Simulation summary

formula & space group & case & measured & method & result \\
\hline
spinel Cr2CuSe4 & - & - & a = 10.337 Å (293 K, diffraction), density = 5.818 g/cm³ (spinel, ceramic, X-ray density) & GGA-PBEsol & lattice parameter along the a axis 10.22 Å; ρ 6.010 g/cm^3; mean distance to the closest neighbouring atom 2.383 Å; minimum first-shell coordination distance d_min of Cr 2.483 Å; distance from chromium to the furthest atom in its first coordination sphere 2.483 Å \\
BiNb2S6 & C2/m & - & - & r²SCAN & lattice parameter along the a axis 11.61 Å; cell parameter along the b axis 4.826 Å; c 8.427 Å; ρ 4.592 g/cm^3; mean distance to the closest neighbouring atom 2.452 Å; conventional-cell β 115.9 ° \\
Pt3V & Pm-3m & pressure: 3 GPa & Pt3V (Pm-3m) at ambient pressure: a = 3.87 Å (diffraction) & GGA-PBEsol & lattice parameter along the a axis 3.855 Å; ρ 18.45 g/cm^3; mean distance to the closest neighbouring atom 2.726 Å; minimum first-shell coordination distance d_min of V 2.726 Å; distance from vanadium to the furthest atom in its first coordination sphere 2.726 Å; volume strain εV -1.056 % \\
BeAs2 & C2/c & - & - & HSE & lattice parameter along the a axis 10.65 Å; cell parameter along the b axis 10.65 Å; c 8.357 Å; ρ 4.695 g/cm^3; mean distance to the closest neighbouring atom 2.228 Å; conventional-cell β 108.6 ° \\
NiPd5Ge4 & Pm & -0.75% axial strain in the [100] direction & - & r²SCAN & lattice parameter along the a axis 6.510 Å; cell parameter along the b axis 3.263 Å; c 7.329 Å; ρ 9.401 g/cm^3; mean distance to the closest neighbouring atom 2.443 Å; minimum first-shell coordination distance d_min of Pd 2.451 Å \\
MoRhO5 & Amm2 & pressure: 2 GPa & - & r²SCAN & lattice parameter along the a axis 3.739 Å; cell parameter along the b axis 3.891 Å; c 12.24 Å; ρ 5.199 g/cm^3; mean distance to the closest neighbouring atom 1.872 Å; average Rh-site bond length (6 nearest neighbors) 1.950 Å \\
Au2VNb3 & Pm & - & - & r²SCAN & lattice parameter along the a axis 4.256 Å; cell parameter along the b axis 3.514 Å; c 7.097 Å; ρ 11.87 g/cm^3; mean distance to the closest neighbouring atom 2.761 Å \\
Au5PtCoFe & Pmm2 & - & - & GGA-PBEsol & lattice parameter along the a axis 3.862 Å; cell parameter along the b axis 4.033 Å; c 7.926 Å; ρ 17.42 g/cm^3; mean distance to the closest neighbouring atom 2.691 Å \\
Ge6Si3C & R3m & (0001) plane strained biaxially by +1.2% & - & r²SCAN & lattice parameter along the a axis 3.872 Å; c 46.68 Å; ρ 4.372 g/cm^3; mean distance to the closest neighbouring atom 2.297 Å; minimum first-shell coordination distance d_min of C 1.988 Å; distance from carbon to the furthest atom in its first coordination sphere 1.988 Å \\
Zn4CdMg2O7 & R3m & - & - & r²SCAN & lattice parameter along the a axis 3.261 Å; c 56.68 Å; ρ 5.101 g/cm^3; mean distance to the closest neighbouring atom 1.979 Å \\
MgAg2SiTeSe3 & Cm & Cm order with 67% unlike pairs & - & r²SCAN & lattice parameter along the a axis 8.421 Å; cell parameter along the b axis 8.249 Å; c 7.389 Å; ρ 4.946 g/cm^3; mean distance to the closest neighbouring atom 2.448 Å \\
C20H16Br4FeS8Se8 & P-1 & +0.5% axial strain in the [010] direction & - & rVV10 & lattice parameter along the a axis 6.630 Å; cell parameter along the b axis 8.163 Å; c 33.14 Å; ρ 2.824 g/cm^3; mean distance to the closest neighbouring atom 1.474 Å; minimum first-shell coordination distance d_min of H 1.091 Å \\